Simulation summary

Within PET-MAD-S 1.6 (machine-learned potential), Na2AgAs [No. 63] is found to have an atomic volume of 22.7 Å³ per atom. Experiment gives Na2AgAs (C2221) a volume of 22.60 Å³/atom (diffraction).

Within PBE, a film, in (111) orientation, of Sc3Al (roughly 10 Å in thickness, outermost Sc sites occupied by Zr) is found to have a N(E) within ~0.2 eV of E_F of 1.289 states/eV per atom.

Within PBEsol, the (010) surface of CoNiSi2 [Pmn21] (10.3 Å film) is found to have an electron work function of 4.98 eV.

ordered Sn0.5Ge0.5Al0.5In0.5O3 [No. 146] was studied in PBEsol, where its enthalpy of formation equals -1.86 eV atom⁻¹.